DFT results

Formula; Symmetry; Theory; Volume [Å³/atom]; experiment
HoCo2Ga3; Cmcm; DFT-r2SCAN; 15.4; -
Na₂Ti₂Sb₂O; I4/mmm; DFT-r2SCAN; 20.5; volume 20.40 Å³/atom (diffraction)
Cu2ZnSnS4; I-42m; r²SCAN+rVV10; 19.6; Cu2ZnSnS4 (I-4): volume 20.02 Å³/atom (293 K, diffraction)
ScIn(AsO₄)₂; C2/m; DFT-HSE06; 13.1; -